Formula  Symmetry  Case  Functional  Remark  Result  experiment
Cu1 Si2 Zn1  Pmn2_1  -  DFT-PBE  -  calculated bandgap 0.00 eV  -
Mo1 Se2 Te2 W1  P-6m2  -  LDA (VWN)  -  electron effective mass 0.69 mₑ  -
zinc-blende CdTe  F-43m  -  DFT-PBEsol  -  harmonic average of the effective mass of holes over crystal directions 0.135 mₑ  hole mass 0.72 m_e
Cd1 Mn1 Te2  Cm  uniaxial strain ∥ [010]: +1.5%  DFT-PBEsol  -  maximum local spin moment 4.011 μ_B; E_strain 0.798 meV atom⁻¹; stress along the uniaxial loading direction (positive for tension) 0.568 GPa  -
ScAgC2  P4/nmm  at 4 GPa  DFT-PBE  -  DOS within ~0.2 eV of E_F 0.203 states/eV per atom  -
Ga1 Mn3 N1  P4/mmm  biaxial ε_∥ = +1.5%, (001) plane  DFT-PBEsol  not the ground state  calculated bandgap 0.00 eV  -
Pb1 Se2 Ta1  P-6m2  uniaxial strain ∥ [11-20]: -1%  DFT-r2SCAN  without LO-TO splitting  top zone-centre optical mode 278 cm^-1  -
Hf1 Ti3  P-6m2  with the lattice vectors of HfZr3  DFT-PBE  -  DOS within ~0.2 eV of E_F 1.297 states/eV per atom; ⟨v_F⟩ 2.251 10⁵ m/s  -
In1 Se1  I4/mcm  with the lattice vectors of InTe  MACE-MPA-0 (machine-learned potential)  -  lowest zone-center optical phonon frequency (negative if imaginary) -35.31 cm^-1  -
O6 Ru1 Sr2 Zr1  P4/mmm  relaxed from P4/mmm  DFT-HSE06  -  net spin moment 0.21 μB per atom  -
Ge1 Pb1 Rh6  P-6m2  -  DFT-r2SCAN  -  DOS within ~0.2 eV of E_F 0.792 states/eV per atom  -
GaB5As6  Pmm2  -  DFT-r2SCAN  -  electron effective mass 0.29 mₑ  -
Ba2 Cr1 Cu1 F8  Fmmm  biaxial ε_∥ = -1.5%, (100) plane  DFT-PBE  -  longest F–neighbour distance in the first coordination sphere 1.951 Å; ε_⊥ (normal to the (100) plane) 1.498 %  -
CaCr4O7  C2/c  -  PBE+U  -  volume 14.4 Å³ per atom  -
La1 O4 Ta1  Pmn2_1  -  DFT-r2SCAN  -  volume 24.3 Å³ per atom  La1 O4 Ta1 (Cmc21): volume 13.72 Å³/atom (diffraction)
Ge6 Hf4 Ni7  Im-3m  -  DFT-PBE  -  volume 14.6 Å³ per atom  -
Os1 Sb2  Pnnm  uniaxial strain ∥ [100]: +2%  DFT-PBEsol  doubtful: the gap is so narrow that the bands may be inverted  harmonic average of the effective mass of holes over crystal directions 0.414 mₑ  -
Cu2 S1  R-3m  -  DFT-HSE06  -  calculated min. direct gap 1.957 eV  Cu2 S1 (γ (chalcocite), P21/c): smallest direct gap 1.83 eV (film, 300 K, transmission and reflection)
Nb1 S1 Te1  F-43m  -  DFT-PBE  -  volume 25.4 Å³ per atom  -
Ca1 H8 Mg3  Immm  -  DFT-PBEsol  -  electron effective mass 0.61 mₑ  -
Cd1 O2 Pd1  Pmna  -  DFT-PBE  -  formation energy per atom -0.73 eV atom⁻¹  -
B1 Ba2 Cl17 Zr6  I4/m  -  DFT-PBEsol  -  calculated min. direct gap 1.122 eV  -
Mo3 Re1 S8  Imm2  -  GFN1-xTB (tight binding)  doubtful: it relaxed to a cell whose proportions differ from the given one's by over 8%  DOS within ~0.4 eV of E_F 0.229 states/eV per atom; Hill shear modulus 19.52 GPa; Hill-averaged Young's modulus 52.01 GPa; Hill-averaged Poisson ratio 0.332  -
SiC  P3m1  -  EDIP (force field)  -  structural energy difference relative to the P63mc form 0.00 meV atom⁻¹  -
Ga1 In1 Se1 Te1  -  two-dimensional structure, +2.4% in-plane biaxial strain  PBE0@PBE  -  calculated min. direct gap 1.884 eV  -
Hf2 S1 Se5 Zr1  P3m1  biaxial ε_∥ = +0.8%, (0001) plane  MACE-MPA-0+D3(BJ) (machine-learned potential)  -  volume 24.1 Å³ per atom  -
Ge2BiSbTe5  R3m  -  optB88-vdW  doubtful: it includes the strain energy of another functional's geometry  formation energy per atom -0.14 eV atom⁻¹  -
SnSi3O8  Cmmm  -  DFT-PBEsol  -  calculated bandgap 3.33 eV  -
Ge1 N2 V1  R-3m  -  PET-OMat-S (machine-learned potential)  -  incompressibility 119 GPa  -
Mn2 Na3 O8 V1  P-3m1  -  PBE+U  -  maximum local spin moment 3.010 μ_B  -
CsRbI8  Pc  -  revPBE+D3(BJ)  doubtful  electron effective mass 1.99 mₑ  -
N1 Ta2  P-3m1  -  DFT-r2SCAN  -  calculated bandgap 0.00 eV  N1 Ta2 (hexagonal, P63/mmc): band gap 0 eV (metallic, no gap)